Computed values

- trigonal Cd1 Co7 O8 (P3m1): PBEsol (remark: not the ground state) density of electronic states g(E) within roughly 0.4 eV on either side of the Fermi level 1.116 states/eV per atom, spin polarisation of the electronic states near the Fermi level -50.00 %, largest local magnetic moment (spin contribution) 2.410 Bohr magnetons
- 4BS (Pb5SO8): PBEsol mean atomic volume 17.7 Å³/atom; vs experiment: volume = 17.52 Å³/atom (diffraction)
- tetragonal Cu7 W1 (I4/mmm): EAM (force field) polycrystalline shear modulus in the Voigt-Reuss-Hill approximation 30.17 GPa, modulus of elasticity (Hill average) 83.31 GPa, elastic constant C11 216.9 GPa, elastic constant C12 20.89 GPa, elastic constant C13 112.4 GPa, elastic constant C33 120.7 GPa
- tetragonal Ag6 Al1 Co1 (P4/mmm), +2.25% isotropic strain within the (001) plane: PBEsol+SOC magnetization M 0.00 μB/atom
- cubic Se (Pm-3m): MACE-MPA-0 (machine-learned potential) polycrystalline shear modulus in the Voigt-Reuss-Hill approximation 14.36 GPa, modulus of elasticity (Hill average) 40.26 GPa, elastic constant C11 96.56 GPa, elastic constant C12 53.73 GPa, elastic constant C44 10.94 GPa, Poisson's ratio (Voigt–Reuss–Hill average) 0.401; vs experiment: Se (amorphous): shear modulus = 3.76 GPa (ultrasonic sound velocity), Young's modulus = 10 GPa, Poisson's ratio = 0.33
- monoclinic Pb5 Se4 Sn1 Te2 (Pm): HSE06 calculated band gap 0.00 eV
- monoclinic C1 O2 (C2/c), pressurized to 6 GPa: r2SCAN+D3(BJ) average electron effective mass 0.69 m0
- MgZnPbVO6 (R3): PET-OMat-S (machine-learned potential) polycrystalline shear modulus in the Voigt-Reuss-Hill approximation 44.75 GPa, modulus of elasticity (Hill average) 114.9 GPa, elastic constant C11 172.7 GPa, elastic constant C12 59.13 GPa, elastic constant C13 46.47 GPa, elastic constant C33 152.3 GPa
- orthorhombic Al5 Y4 Zn1 (Amm2), uniaxial strain ∥ [100]: +1%: MACE-MPA-0 (machine-learned potential) mean atomic volume 22.1 Å³/atom
- orthorhombic C2 Pb1 Si7 (Imm2): optB88-vdW ΔEf 0.34 eV/atom
- orthorhombic C2 Hf1 V2 (Immm): r2SCAN calculated band gap 0.00 eV
- ZrWS3Se (Pm), +4.5% uniaxial strain along [001], other dimensions held: GFN1-xTB (tight binding) (remark: doubtful: it relaxed to a cell whose proportions differ from the given one's by over 8%) density of electronic states g(E) within roughly 0.2 eV on either side of the Fermi level 0.845 states/eV per atom, strain energy per atom 8.992 meV atom⁻¹, tension-positive uniaxial stress 2.869 GPa